Simulation summary

A (100)-oriented surface of ordered W0.8Mo0.2 (C2/m, no. 12) (12.9 Å film) was studied in r²SCAN+rVV10, where its density of electronic states g(E) within roughly 0.2 eV on either side of the Fermi level equals 0.659 states/eV per atom. Within GGA-PBEsol, Hf_Sc (site 1 of 2) in Sc2GaAlO6 (R3, no. 146) (1 in 8) is found to have a unit-cell edge length a of 5.134 Å, a lattice constant c of 13.73 Å, an average nearest-neighbor distance at the 6-coordinate dopant site of 2.086 Å and a volume change per atom of 0.820 %. Within SevenNet-0 (machine-learned potential), a (100)-oriented surface of TiNiGeSi (Pmn21, no. 31) (5.8 Å film) is found to have an E_surf of 1.1 J m-2. Within PBEsol+D3(BJ), a (0001)-oriented surface of alpha-quartz SiO2 (P3221, no. 154) (11.0 Å film) is found to have an E_vac − E_CBM of 4.7 eV. As measured, SiO2 (phase not stated) has an electron affinity of 0.9 eV. Mg4SnGeSi2N8 (P1, no. 1) was studied in GGA-PBEsol, where its Sn–neighbour distance averaged over the 4 closest atoms equals 2.040 Å. A (11-20)-oriented surface of Hg (P6/mmm, no. 191) (5.6 Å film) was studied in GGA-PBE (remark: doubtful), where its computed minimum vertical band gap equals 0.875 eV. Within r²SCAN, the (100) surface of ZrSiSe (P4/nmm) (7.2 Å film) is found to have a ⟨dNN⟩ of 2.613 Å, a film thickness (nucleus to nucleus) of 6.008 Å and a smallest interatomic separation of 2.448 Å. O_i^{×} in HfGeO4 (I41/a, no. 88) (24-atom cell) was studied in GGA-PBE, where its maximum host-atom displacement equals 0.874 Å. Within HSE06@PBE, a 2D slab of SiP (C2/m, no. 12) (3 layers) is found to have a computed Eg of 1.8 eV. When bulk SiP (Cmc21) is measured, the band gap is 1.71 eV. WMoS2Se2 (P3m1) was studied in PBE+D3(BJ), where its unit-cell edge length a equals 3.213 Å and its lattice constant c equals 24.88 Å. Within PBE+D3(BJ), a 2D slab of Bi2InSbTe6 (Pm, no. 6) (1 layer) (remark: doubtful) is found to have an ionization energy of 5.2 eV. Within r²SCAN, Hf6C5 (C2/m) is found to have a unit-cell edge length a of 5.682 Å, a length of lattice vector b of 9.822 Å and a lattice constant c of 5.683 Å. Within MACE-MPA-0 (machine-learned potential), LaNiC2 (Amm2) is found to have a formation energy from the elements of -0.3 eV atom⁻¹. V_Ge^{×} (site 3 of 3) in SnGe5Se6 (Pm, no. 6) (24-atom cell, from the pure elements) was studied in GGA-PBEsol, where its defect formation energy equals 0.5 eV. Within GGA-PBEsol, Ag2AlGaO4 (P2/m) is found to have a ΔE_mix vs. R-3m AgGaO2 and R-3m AgAlO2 of 6.461 meV/atom. A (100)-oriented surface of ordered Cd0.2Zn0.8Te (I-4m2, no. 119) (8.9 Å film) was studied in HSE, where its ionization energy equals 5.7 eV.